At the SevenNet-l3i5 (machine-learned potential) level, Mn4FeNiB4 (C2/m) shows a K$_{0}$ of 190 GPa.
According to SevenNet-l3i5 (machine-learned potential), Bi$_{2}$ZnO$_{6}$ (No. 136) has a K$_{0}$ of 112 GPa.
According to PBE, ZrIrP$_{2}$ (No. 129) has a K$_{0}$ of 159 GPa.
At the PBE level, hexagonal-diamond Ge (P63/mmc) shows a K$_{0}$ of 59 GPa. When Ge (diamond, Fd-3m) is measured, the bulk modulus is 75.2 GPa (300 K).
According to MACE-MPA-0 (machine-learned potential), In2O3 (Pbcn) has a K$_{0}$ of 156 GPa. Experiment gives In2O3 (cubic, Ia-3) a bulk modulus of 194.24 GPa.
According to WC, chalcopyrite ZnGeAs$_{2}$ (No. 122) has a K$_{0}$ of 74 GPa.
According to MACE-MPA-0 (machine-learned potential), rock-salt NaCl (No. 225) (constrained to the AgCl lattice) has a K$_{0}$ of 25 GPa. Experimentally, unstrained NaCl (rock salt, Fm-3m) has a bulk modulus of 24 GPa.
According to PET-OMat-S+D3(BJ) (machine-learned potential), BiSbSe$_{2}$Te (No. 160) has a K$_{0}$ of 32 GPa. As measured, BiSbSe2Te (alloy, R-3m) has a bulk modulus of 46.5 GPa (high-pressure X-ray diffraction).